HSE06 run on monoclinic Ga2S3 (Cc, No. 9), -0.5% [010] uniaxial strain finished: largest Ga–ligand distance in the first coordination shell = 2.336 Å, mean lateral strain ε_lat = 0.106 %
r2SCAN run on ordered CdS0.6Te0.4 (I-4m2, No. 119), -2.25% [001] uniaxial strain (remark: without LO-TO splitting) finished: highest Γ-point phonon frequency = 269 cm-1
HSE06 run on HgZn2S2Se (Cm, No. 8) finished: calculated band gap = 1.02 eV
r2SCAN+D3(BJ) run on HfSn2S4Se2 (Cm, No. 8) finished: softest optical mode frequency at q = 0 (negative if unstable) = 43.81 cm-1
MS2 run on Zr3NiCu2Al3 (P-62m, No. 189) finished: E_form = -0.55 eV per atom
r2SCAN run on BeInAlSe4 (I-4, No. 82) finished: mean atomic volume = 24.1 Å3/atom
r2SCAN+D3(BJ) run on Ge3S4Se2 (C2/m) finished: softest optical mode frequency at q = 0 (negative if unstable) = 70.19 cm-1
revTPSS run on IrRhPt4Al6 (I4/mmm) finished: DOS within ~0.4 eV of EF = 0.305 states/eV per atom
WC run on CdO (Pm-3m, No. 221) finished: mean atomic volume = 11.9 Å3/atom; vs experiment: CdO (Fm-3m): volume 12.94 Å³/atom (diffraction)
r2SCAN run on Ba4Zn2As3P (Cm, No. 8) finished: CBM effective mass = 0.50 m_e
r2SCAN run on ordered AlP0.8Sb0.2 (I-4, No. 82), -4.5% (001) biaxial strain, out-of-plane dimension fixed finished: mean nearest-neighbor separation = 2.328 Å, minimum distance from Sb to its nearest neighbors = 2.553 Å, largest Sb–ligand distance in the first coordination shell = 2.553 Å
SevenNet-0 (machine-learned potential) run on KLiSe (P-6m2, No. 187) finished: Voigt–Reuss–Hill shear modulus = 14.03 GPa, VRH Young's modulus = 34.66 GPa, elastic stiffness coefficient c11 = 50.49 GPa, elastic stiffness coefficient c12 = 15.81 GPa, elastic stiffness coefficient c13 = 7.66 GPa, elastic stiffness coefficient c33 = 37.07 GPa
r2SCAN run on NiSnP (F-43m, No. 216) finished: calculated density = 6.692 g/cm³, mean nearest-neighbor separation = 2.561 Å, a-axis length = 5.914 Å, mean distance d_avg of the 4 nearest atoms from the Sn site = 2.561 Å
WC run on LaAg4Al2 (I4/mmm, No. 139) finished: DOS within ~0.2 eV of EF = 0.418 states/eV per atom
PBEsol run on Hf3Zn2In (P4/mmm) finished: in-plane ρ0 × λ (⊥ c) = 9.551 10⁻¹⁶ Ω m², ρ0 × λ (∥ c) = 23.65 10⁻¹⁶ Ω m², Poisson's ratio (Hill) = 0.304, polycrystalline P-wave velocity = 3.965 km s⁻¹, transverse elastic wave velocity in the polycrystal = 2.104 km s⁻¹, θD from elastic constants = 264.9 K
HSE06 run on InAlPAs (P3m1, No. 156), -4.5% [1-100] uniaxial strain, lateral dimensions fixed finished: calculated lowest direct bandgap = 2.085 eV
HSE06 run on MnNbVO6 (P1, No. 1) (remark: doubtful) finished: CBM effective mass = 4.35 m_e
r2SCAN+SOC run on SrYZn4 (Immm, No. 71) finished: E_form = -0.31 eV per atom
MACE-MPA-0 (machine-learned potential) run on Sn5Si3 (Pm) finished: Voigt–Reuss–Hill shear modulus = 22.44 GPa, VRH Young's modulus = 59.53 GPa, Poisson's ratio (Hill) = 0.326, empirically predicted hardness HV = 3.389 GPa, polycrystalline P-wave velocity = 4.245 km s⁻¹, transverse elastic wave velocity in the polycrystal = 2.155 km s⁻¹
PBEsol run on BaAl2Ge2O8 (P-3, No. 147) finished: bulk modulus B = 82 GPa
MACE-MPA-0 (machine-learned potential) run on WNb3C3 (R3m) (remark: without LO-TO splitting) finished: highest Γ-point phonon frequency = 589 cm-1
MS2 run on Rh2CuAl (P4/mmm, No. 123) finished: DOS within ~0.2 eV of EF = 0.937 states/eV per atom, avg. Fermi velocity vF = 2.973 10⁵ m/s
LDA run on GaTaO4 (Cmmm, No. 65) (remark: without LO-TO splitting) finished: highest Γ-point phonon frequency = 839 cm-1
PBEsol run on RhAl3 (Pm-3n, No. 223) finished: bulk resistivity at room temperature = 20.5 μΩ cm